Computed values

We ran r2SCAN on In7Mg12La2 [P-3] and found that its PDOS(EF) of lanthanum 5d orbitals per eV per atom of La is 0.67, its PDOS(EF) of lanthanum 4f orbitals per eV per atom of La is 0.13, its PDOS(EF) of indium 5s orbitals per eV per atom of In is 0.036 and its PDOS(EF) of indium 5p orbitals per eV per atom of In is 0.72. We ran r²SCAN+U+rVV10 on InMnLiI4 [P21/m] and found that its average atomic basin volume of lithium from Bader analysis is 4.3 Å^3, its average atomic basin volume of manganese from Bader analysis is 16.1 Å^3, its average atomic basin volume of indium from Bader analysis is 32.4 Å^3 and its average atomic basin volume of iodine from Bader analysis is 50.5 Å^3. When Ir2RhMo [Ama2] is calculated with r2SCAN, the average partial charge on molybdenum by Bader partitioning is 1.16 e, the average partial charge on rhodium by Bader partitioning is -0.22 e and the average partial charge on iridium by Bader partitioning is -0.47 e. When Zn2Pd8Ta [C2/m] is calculated with r2SCAN, the Drude plasma frequency is 3.35 eV, the Fermi velocity vF (rms) is 3.44 ×10⁵ m/s, the ρλ is 17.5 ×10⁻¹⁶ Ω m², the plasma frequency along the direction where it is lowest is 2.81 eV, the maximum plasma frequency is 3.75 eV and the ρ0λ along the best axis is 15.9 ×10⁻¹⁶ Ω m². We ran r2SCAN on La2Cu3Au [Fmmm] and found that its worst-axis resistivity scaling figure of merit ρ0 × λ is 18.3 ×10⁻¹⁶ Ω m². We ran r2SCAN on YAgF4 [Pnma] and found that its cell volume per atom is 13.0 Å^3/atom. When Mn3NbO8 [Cc] is calculated with r²SCAN+U, the valence-band separation Ev1 − Ev2 within the VBM spin channel is 0.03 eV. We ran r2SCAN on CuBaSi3 [I4mm] and found that its formation energy per atom is -0.25 eV/atom. We ran r2SCAN on Sr5Ga2As [I4/mcm] and found that its normalized volume derivative of the magnetic moment, (V/M)(dM/dV) is -0.14 and its bulk modulus under hydrostatic loading is 29.2 GPa. When Cu2ZnSiS4 [Pc] is calculated with r2SCAN, the average atomic basin volume of copper from Bader analysis is 13.7 Å^3, the average atomic basin volume of zinc from Bader analysis is 12.8 Å^3, the average atomic basin volume of silicon from Bader analysis is 6.1 Å^3 and the average atomic basin volume of sulfur from Bader analysis is 24.3 Å^3. When CuSeF6 [P-1] is calculated with r2SCAN, the C45 is -3.8 GPa, the C46 is 1.9 GPa and the C56 is 14.4 GPa. We ran GW (G0W0@r²SCAN) on 2H-MoSeS and found that its calculated Eg is 1.29 eV. Measurements on MoSeS (P3m1) find an optical gap of 1.68 eV (film, 1 layer, photoluminescence).